{"formula": "Ga2AlN2As", "sg": "Imm2", "xc": "SevenNet-0 (machine-learned potential)", "remark": "without LO-TO splitting", "ω_max(Γ) [cm-1]": 504}
{"formula": "La6Cu2SiGeSe14", "sg": "P3, trigonal", "xc": "PET-MAD-S 1.6 (machine-learned potential)", "remark": "without LO-TO splitting", "ω_max(Γ) [cm-1]": 432}
{"formula": "Sc2CF2", "sg": "R-3m, rhombohedral", "case": "+0.75% biaxial strain in the (0001) plane", "xc": "rVV10", "remark": "without LO-TO splitting", "ω_max(Γ) [cm-1]": 642}
{"formula": "CsIn4I5", "sg": "I4/m, tetragonal", "xc": "PBEsol", "remark": "without LO-TO splitting", "ω_max(Γ) [cm-1]": 116}
{"formula": "Rb2AlH5", "sg": "P4/mmm", "case": "on the lattice of Cs2AlH5", "xc": "PET-OMAD-S (machine-learned potential)", "remark": "without LO-TO splitting", "ω_max(Γ) [cm-1]": 1417}
{"formula": "Ta2TiSiC4", "sg": "P3m1, trigonal", "xc": "PET-OMAD-S (machine-learned potential)", "remark": "without LO-TO splitting", "ω_max(Γ) [cm-1]": 739}
{"formula": "Ti3SSe5", "sg": "P3m1, trigonal", "xc": "r2SCAN+rVV10", "remark": "without LO-TO splitting", "ω_max(Γ) [cm-1]": 355}
{"formula": "cuprite (Cu2O)", "xc": "rigid-ion Morse (force field)", "remark": "without LO-TO splitting", "ω_max(Γ) [cm-1]": 706, "lab value": "highest zone-centre phonon 79 meV (Γ4- (Γ15-) mode)"}
{"formula": "InGaBP3", "sg": "P3m1", "xc": "PET-OMat-S+D3(BJ) (machine-learned potential)", "remark": "without LO-TO splitting", "ω_max(Γ) [cm-1]": 726}
{"formula": "CaRu2Sb2", "sg": "I4/mmm, tetragonal", "case": "on the lattice of LaRu2Sb2", "xc": "PBEsol", "remark": "without LO-TO splitting", "ω_max(Γ) [cm-1]": 253}
{"formula": "MoV4", "sg": "I4/m, tetragonal", "case": "on the lattice of MoFe4", "xc": "MACE-MPA-0 (machine-learned potential)", "remark": "without LO-TO splitting", "ω_max(Γ) [cm-1]": 339}
{"formula": "cubic CaF2", "case": "started as fluorite", "xc": "r2SCAN", "remark": "without LO-TO splitting", "ω_max(Γ) [cm-1]": 331, "lab value": "highest zone-centre phonon 323 cm⁻¹ (fluorite, single crystal, 300 K, Raman spectroscopy)"}
{"formula": "OsSi4P4", "sg": "P1, triclinic", "case": "+1.5% uniaxial strain along [010]", "xc": "r2SCAN", "remark": "without LO-TO splitting", "ω_max(Γ) [cm-1]": 522}
{"formula": "IrAg5", "sg": "Cmmm", "xc": "PBEsol", "remark": "without LO-TO splitting", "ω_max(Γ) [cm-1]": 191}
{"formula": "Cu2Al2Te3S", "sg": "C2", "case": "on the lattice of Cu2Ga2Te3S", "xc": "PBEsol", "remark": "without LO-TO splitting", "ω_max(Γ) [cm-1]": 382}
{"formula": "ScInZnSe3", "sg": "Cmcm", "case": "+2% biaxial strain in the (010) plane, other dimensions held", "xc": "PBEsol", "remark": "without LO-TO splitting", "ω_max(Γ) [cm-1]": 251}